Computed values

DFT-PBE predicts that Lu₂Si₂O₇ (C2/m) has a lattice constant a of 6.764 Å, a cell parameter along the b axis of 8.869 Å, a lattice constant c of 4.761 Å, a density of 6.166 g/cm3, a mean nearest-neighbour distance of 1.744 Å and a β angle of the conventional unit cell of 102.3 degrees. When Lu2Si2O7 (C2/m) is measured, a = 6.762, b = 8.835, c = 4.711 Å (293 K, X-ray diffraction, on the paper's own axes) and the density is 6.23 g/cm³ (thortveitite type, monoclinic). DFT-PBEsol predicts that GdO (R3m) has a lattice constant a of 3.753 Å, a lattice constant c of 9.218 Å, a density of 7.677 g/cm3 and a mean nearest-neighbour distance of 2.296 Å. DFT-PBE gives TiTaAl₂ (P3m1) (biaxially strained by -2.4% in the (0001) plane) a lattice constant a of 2.870 Å, a lattice constant c of 27.90 Å, a density of 7.080 g/cm3, a mean nearest-neighbour distance of 2.826 Å, a shortest Al–X distance (X in the first shell) of 2.804 Å and a longest center-to-vertex distance in the Al coordination polyhedron of 2.876 Å. DFT-PBEsol gives Li₃SbO₄ (I4/mmm) (biaxially strained by +0.8% in the (001) plane) a lattice constant a of 4.171 Å, a lattice constant c of 8.510 Å, a density of 4.635 g/cm3, a mean nearest-neighbour distance of 2.022 Å, a shortest Sb–X distance (X in the first shell) of 1.910 Å and a longest center-to-vertex distance in the Sb coordination polyhedron of 2.085 Å. DFT-PBEsol predicts that ordered In₀.₅Ga₁.₅O₃ (Cm) (biaxially strained by -1% in the (010) plane) has a lattice constant a of 12.47 Å, a cell parameter along the b axis of 3.161 Å, a lattice constant c of 5.882 Å, a density of 6.171 g/cm3, a mean nearest-neighbour distance of 1.882 Å and a shortest In–X distance (X in the first shell) of 2.103 Å. DFT-PBE gives MgGd2Ge2 (P4/mbm) (-0.75% uniaxial strain along [001]) a lattice constant a of 7.364 Å, a lattice constant c of 4.256 Å, a density of 6.964 g/cm3, a mean nearest-neighbour distance of 2.797 Å, a shortest Ge–X distance (X in the first shell) of 2.552 Å and a longest center-to-vertex distance in the Ge coordination polyhedron of 2.552 Å. When unstrained MgGd2Ge2 (P4/mbm) is measured, a = 7.291, c = 4.283 Å (diffraction). DFT-PBEsol predicts that ScCu₃In₂O₆ (C2/m) (biaxially strained by +1.2% in the (001) plane) has a lattice constant a of 17.27 Å, a cell parameter along the b axis of 3.314 Å, a lattice constant c of 5.996 Å, a density of 5.722 g/cm3, a mean nearest-neighbour distance of 1.906 Å and a shortest Cu–X distance (X in the first shell) of 1.815 Å. DFT-PBE predicts that In2SeS (Pmn21) (at 6 GPa) has a lattice constant a of 4.001 Å, a cell parameter along the b axis of 4.116 Å, a lattice constant c of 10.95 Å, a density of 6.276 g/cm3, a mean nearest-neighbour distance of 2.575 Å and a shortest S–X distance (X in the first shell) of 2.525 Å. DFT-PBEsol predicts that K₆MnO₄ (P6₃mc) (moments aligned ferromagnetically) has a lattice constant a of 8.453 Å, a lattice constant c of 6.514 Å, a density of 2.913 g/cm3 and a mean nearest-neighbour distance of 2.367 Å. DFT-PBE gives Pd₃Au₃Ge₂ (R3̄m) (at 4 GPa) a lattice constant a of 4.446 Å, a lattice constant c of 23.02 Å, a density of 13.34 g/cm3, a mean nearest-neighbour distance of 2.711 Å and a mean distance between the Au site and its first-shell neighbors of 2.934 Å. DFT-PBE predicts that ScInAlN₃ (P3m1) has a lattice constant a of 3.148 Å, a lattice constant c of 7.680 Å, a density of 5.762 g/cm3 and a mean nearest-neighbour distance of 2.189 Å. DFT-PBEsol predicts that YPt₂InSb (P4/nmm) has a lattice constant a of 4.730 Å, a density of 10.80 g/cm3 and a mean nearest-neighbour distance of 2.735 Å. DFT-PBE predicts that AlCu (P4/mmm) has a lattice constant a of 2.861 Å, a lattice constant c of 3.303 Å, a density of 5.561 g/cm3 and a mean nearest-neighbour distance of 2.611 Å. When AlCu (η, C2/m) is measured, the density is 5.31 g/cm³. PBE+U predicts that Cs₂VF₅ (Cmcm) has a lattice constant a of 6.512 Å, a cell parameter along the b axis of 15.41 Å and a lattice constant c of 7.042 Å. PBE+U gives MnTl₂O₄ (Fd3̄m) a lattice constant a of 9.451 Å. DFT-PBE gives Li₂TaSbO₆ (P4/m) (at 6 GPa) a lattice constant a of 5.339 Å, a lattice constant c of 3.908 Å, a density of 6.150 g/cm3, a mean nearest-neighbour distance of 2.041 Å, a shortest O–X distance (X in the first shell) of 1.954 Å and a longest center-to-vertex distance in the O coordination polyhedron of 1.975 Å. DFT-PBE predicts that Zr₂TiNiSi₄ (Pm) (-1% uniaxial strain parallel to [010]) has a lattice constant a of 5.207 Å, a cell parameter along the b axis of 3.720 Å, a lattice constant c of 6.481 Å, a density of 5.344 g/cm3, a mean nearest-neighbour distance of 2.502 Å and a shortest Zr–X distance (X in the first shell) of 2.691 Å. DFT-PBEsol gives BaPbN₂C₂S₂Cl₂ (Pm) a lattice constant a of 5.733 Å, a cell parameter along the b axis of 4.424 Å, a lattice constant c of 8.552 Å, a density of 4.132 g/cm3, a mean nearest-neighbour distance of 1.952 Å and a β angle of the conventional unit cell of 99.98 degrees. DFT-PBE gives PbSrSn₂O₆ (I4̄2m) a lattice constant a of 5.750 Å, a lattice constant c of 8.369 Å, a density of 7.540 g/cm3 and a mean nearest-neighbour distance of 2.193 Å. DFT-PBEsol predicts that NiIn₂SnO₆ (P6̄m2) has a lattice constant a of 3.504 Å, a lattice constant c of 11.60 Å, a density of 6.770 g/cm3, a mean nearest-neighbour distance of 2.001 Å, a shortest In–X distance (X in the first shell) of 2.155 Å and a longest center-to-vertex distance in the In coordination polyhedron of 2.582 Å. DFT (LDA) gives In₄NAs₃ (Pmm2) a lattice constant a of 4.054 Å, a cell parameter along the b axis of 8.225 Å, a lattice constant c of 5.697 Å, a density of 6.103 g/cm3, a mean nearest-neighbour distance of 2.382 Å and a shortest As–X distance (X in the first shell) of 2.560 Å. DFT-PBEsol predicts that SrPbRu2O6 (Amm2) (+2.4% biaxial strain in the (001) plane) has a lattice constant a of 7.575 Å, a cell parameter along the b axis of 3.294 Å, a lattice constant c of 9.836 Å, a density of 8.023 g/cm3, a mean nearest-neighbour distance of 2.107 Å and a shortest Ru–X distance (X in the first shell) of 1.957 Å. DFT-PBEsol predicts that AgCuIn (Cm) (biaxially strained by +1% in the (001) plane) has a lattice constant a of 13.57 Å, a cell parameter along the b axis of 4.512 Å, a lattice constant c of 7.867 Å, a density of 9.621 g/cm3, a mean nearest-neighbour distance of 2.680 Å and a shortest Cu–X distance (X in the first shell) of 2.601 Å. DFT-PBE predicts that Sb₂TaReO₈ (I4̄) has a lattice constant a of 5.290 Å, a lattice constant c of 11.34 Å, a density of 7.729 g/cm3 and a mean nearest-neighbour distance of 1.961 Å. DFT-PBEsol gives Ti₃AlC₂ MAX phase (biaxially strained by +1% in the (0001) plane) a lattice constant a of 3.082 Å, a lattice constant c of 18.42 Å, a density of 4.266 g/cm3, a mean nearest-neighbour distance of 2.226 Å, a shortest C–X distance (X in the first shell) of 2.070 Å and a longest center-to-vertex distance in the C coordination polyhedron of 2.190 Å. Experiment gives unstrained Ti3AlC2 (312 MAX phase, P63/mmc) a = 3.078, c = 18.579 Å (polycrystal, XRD Rietveld refinement). Experiment gives unstrained Ti3AlC2 (hexagonal, P63/mmc) a density of 4.25 g/cm³. DFT-PBEsol predicts that AuCu3Sn4 (C2/m) has a lattice constant a of 12.49 Å, a cell parameter along the b axis of 4.193 Å, a lattice constant c of 7.223 Å, a density of 9.252 g/cm3, a mean nearest-neighbour distance of 2.589 Å and a β angle of the conventional unit cell of 125.1 degrees. DFT-PBE gives BiSbTe₃ (C2) a lattice constant a of 11.50 Å, a cell parameter along the b axis of 8.309 Å, a lattice constant c of 7.780 Å, a density of 6.646 g/cm3, a mean nearest-neighbour distance of 2.929 Å and a β angle of the conventional unit cell of 106.5 degrees. rev-vdW-DF2 gives GeBiSb3Te7 (P3m1) a lattice constant a of 4.325 Å, a lattice constant c of 23.73 Å, a density of 6.651 g/cm3 and a mean nearest-neighbour distance of 3.044 Å. DFT-PBE predicts that Ba3Cd2As4 (C2/m) (-1% biaxial strain in the (100) plane) has a lattice constant a of 17.31 Å, a cell parameter along the b axis of 4.599 Å, a lattice constant c of 7.329 Å, a density of 5.738 g/cm3, a mean nearest-neighbour distance of 2.905 Å and a shortest Ba–X distance (X in the first shell) of 3.327 Å. Experiment gives Ba3Cd2As4 (C2/m) a = 17.089, b = 4.608, c = 7.304 Å (single crystal, 296 K, single-crystal X-ray diffraction, on the paper's own axes). DFT-PBE predicts that LuMo₃Fe₅Ni₄ (Cm) has a lattice constant a of 9.698 Å, a cell parameter along the b axis of 8.456 Å, a lattice constant c of 4.783 Å and a β angle of the conventional unit cell of 119.3 degrees. PBE+D3(BJ) predicts that ZrPt₃Se₈ (P2/m) (at 2 GPa) has a lattice constant a of 6.347 Å, a cell parameter along the b axis of 3.732 Å, a lattice constant c of 10.41 Å, a density of 8.810 g/cm3, a mean nearest-neighbour distance of 2.544 Å and a shortest Pt–X distance (X in the first shell) of 2.496 Å. DFT-r2SCAN gives rock salt AgCl a lattice constant a of 5.542 Å, a density of 5.593 g/cm3 and a mean nearest-neighbour distance of 2.771 Å. As measured, AgCl (Fm-3m) has a = 5.549 Å (chlorargyrite, rock salt, 299 K, X-ray diffraction) and a density of 5.55 g/cm³ (chlorargyrite).